DFT results

- MnPt₂Ni₉ in #10, neutral platinum vacancy, 24-atom cell, from the pure elements: PBE (remark: doubtful: it includes the strain energy of another functional's geometry) formation energy 1.44 eV
- GeSb2S4, neutral Ge vacancy in a sheet, 28-atom cell: LDA (remark: doubtful) ionization energy 6.08 eV
- LiSi₂N₃(110) surface in #36, 4.6 Å film: LDA electron affinity 2.25 eV
- MoP₂ (molybdenum diphosphide) in #36, (010) face, 22.3 Å film: PBEsol surface energy 1.58 J/m2
- hexagonal lanthanum(III) chloride(10-10) surface in #176, 13.2 Å film: HSE06 electron affinity 2.85 eV
- LiZn₃(0001) surface in #194, 6.6 Å film: LDA work function 4.20 eV
- CSi₃(11-20) surface in #160, 4.9 Å film: PBEsol surface energy 1.18 J/m2
- Mg₂CdZn₃O₆ in #8: PBE+D3 volume 12.8 Å³/atom
- matlockite-type barium hydride chloride: PBE calculated band gap 3.24 eV
- ordered InAs₀.₂₅P₀.₇₅ in #215, neutral antisite indium on the arsenic sublattice, 32-atom cell: r²SCAN mean outward shift of the defect site's first shell of neighbours 0.126 Å, largest shift of a host atom 0.126 Å
- In₄TeSeS₂ in #156, antimony replacing tellurium, under -1.5% of biaxial strain in the (0001) plane (on the ordered crystal's own axes), 1 in 4: PBE+D4 (remark: doubtful: the moment doesn't fit the electron count, so bands are partly filled on this k-mesh) net spin moment of the cell 0.560 μB, largest spin moment on one atom 0.268 μB
- Ca₂N (dicalcium nitride) in #166, (11-20) face, 3.6 Å film: r²SCAN (remark: doubtful) work function 2.02 eV; vs expt.: Ca2N (R-3m): work function = 2.6 eV (plane perpendicular to the anionic electron layer)
- InOBr in Pmmn, sheet, 1 layer: PBE+D3(BJ) mean electron effective mass 0.36 m_e
- MgIr₂Si(110) surface in #225, 8.4 Å film: PBEsol density of states within about 0.2 eV of the Fermi level 0.491 states/eV per atom
- Al₃GaSb₃Bi in #25, tin replacing aluminum (next to 1 Bi and 3 Sb), 1 in 12: PET-MAD-S 1.6 (machine-learned potential) substitution energy 0.55 eV
- CaMgHf₂P₄ in #123: PBEsol (remark: doubtful) density of states within about 0.4 eV of the Fermi level 0.251 states/eV per atom
- ZnAuGe₂ in #31: PBE formation energy 0.11 eV/atom
- MgSnN2 in P-6m2: SCAN (remark: doubtful) density of states within about 0.4 eV of the Fermi level 0.044 states/eV per atom
- TaNbC in #10: r²SCAN+D3(BJ)-ATM+SOC density of states within about 0.4 eV of the Fermi level 0.299 states/eV per atom
- TaGe₂ (tantalum digermanide) in #180, (0001) face, 6.7 Å film: PET-OMat-S (machine-learned potential) surface energy 1.51 J/m2
- BaSn₃(0001) surface in #194, 5.4 Å film: PBEsol mean distance to the nearest neighbour 3.194 Å, distance between the film's outermost nuclei 3.149 Å, shortest distance between two atoms 3.049 Å
- 8H-zinc(II) sulfide: PBEsol calculated widest gap near the Fermi level 2.104 eV, calculated gap between filled and empty levels 2.104 eV; vs expt.: band gap = 3.83 eV (8H)
- WMo2Se6 in Cm: PET-OMat-S+D3(BJ) (machine-learned potential) formation energy -0.64 eV/atom
- Mo3Se2S4 in P1, sheet, 1 layer: LDA (remark: doubtful: it includes the strain energy of another functional's geometry) formation energy -0.97 eV/atom
- HfVSi in #129, germanium replacing silicon, 1 in 8: SCAN density of states within about 0.4 eV of the Fermi level 0.455 states/eV per atom
- HfVSe₄(001) surface in #14, 6.0 Å film: PBEsol density of states within about 0.2 eV of the Fermi level 0.374 states/eV per atom, spin polarisation near the Fermi level 88.70 %, largest spin moment on one atom 0.917 μB
- WSSe in #164, two-dimensional structure, 4 layers: rev-vdW-DF2 calculated band gap 0.91 eV; vs expt.: WSSe (P3m1): optical gap = 1.84 eV (film, 1 layer, photoluminescence band centre)
- CaI2 in Pnnm, neutral H interstitial, 24-atom cell: PBEsol calculated gap between filled and empty levels 0.872 eV
- Lu₂Si₂O₇ (lutetium pyrosilicate) in #12, (110) face, 5.3 Å film: PBE mean distance to the nearest neighbour 1.739 Å, distance between the film's outermost nuclei 4.120 Å, shortest distance between two atoms 1.630 Å
- MnP-type NiSi in Pnma, (100) surface, 5.2 Å film: PBE density of states within about 0.2 eV of the Fermi level 0.724 states/eV per atom
- KTaO3 in Pm-3m: WC volume 12.7 Å³/atom; vs expt.: volume = 12.69 Å³/atom (298 K, diffraction)
- Nd2O2Te in I4/mmm, (101) surface, 3.8 Å film: PBEsol net magnetic moment 1.20 μB/atom